{"compound": "GeS2", "space_group": "No. 137", "expt.": "GeS2 (phase not stated): band gap = 3.4 eV", "method": "HSE06", "theoretical VBM–CBM gap [eV]": 2.29}
{"compound": "SiC", "space_group": "R-3m", "expt.": "SiC (α (mainly 6H), P63mc): band gap = 2.86 eV (298 K)", "method": "optB88-vdW", "theoretical VBM–CBM gap [eV]": 0.89}
{"compound": "Cr2PtSe2Te4", "space_group": "No. 156", "system": "+3% biaxial strain in the (0001) plane", "method": "optB88-vdW", "theoretical VBM–CBM gap [eV]": 0.00}
{"compound": "HfSn3S8", "space_group": "No. 166", "method": "HSE06@PBE", "theoretical VBM–CBM gap [eV]": 1.54}
{"compound": "CdSiO3", "space_group": "R-3c", "system": "on the lattice of MgSiO3", "expt.": "unstrained CdSiO3 (P21/c): band gap = 5.1 eV (powder, 10 K, synchrotron UV-VUV luminescence excitation edge)", "method": "HSE06@PBE", "theoretical VBM–CBM gap [eV]": 4.72}
{"compound": "Cs2NaBiF6", "space_group": "No. 225", "system": "on the lattice of Cs2CuBiF6", "method": "PBEsol+D3(BJ)", "theoretical VBM–CBM gap [eV]": 4.97}
{"compound": "MgZnW2O8", "space_group": "No. 3", "method": "HSE06@PBE", "theoretical VBM–CBM gap [eV]": 4.96}
{"compound": "NaLiNb2O6", "space_group": "R3", "method": "HSE06@PBE", "theoretical VBM–CBM gap [eV]": 5.97}
{"compound": "Sr2HfGeO6", "space_group": "No. 225", "method": "HSE06", "theoretical VBM–CBM gap [eV]": 5.91}
{"compound": "MgZn7Te8", "space_group": "No. 6", "method": "HSE06@PBE", "theoretical VBM–CBM gap [eV]": 2.22}
{"compound": "HgO", "space_group": "No. 154", "system": "+1.5% uniaxial strain along [1-100], other dimensions held", "expt.": "unstrained HgO (montroydite, Pnma): band gap = 1.9 eV", "method": "PBE+D3(BJ)", "remark": "doubtful", "theoretical VBM–CBM gap [eV]": 1.22}
{"compound": "GeHf5N8", "space_group": "F-43m", "method": "LDA", "theoretical VBM–CBM gap [eV]": 0.77}
{"compound": "TaNbCo6", "space_group": "P4/mmm", "system": "+0.8% uniaxial strain along [001]", "method": "PW91", "theoretical VBM–CBM gap [eV]": 0.00}
{"compound": "CuPAsI", "space_group": "No. 25", "method": "PBEsol", "theoretical VBM–CBM gap [eV]": 0.00}
{"compound": "MoSTe", "space_group": "R3m", "system": "+2.4% biaxial strain in the (0001) plane", "method": "PBE+D3(BJ)", "theoretical VBM–CBM gap [eV]": 0.28}
{"compound": "HfV4Si3", "space_group": "No. 140", "method": "rVV10", "theoretical VBM–CBM gap [eV]": 0.00}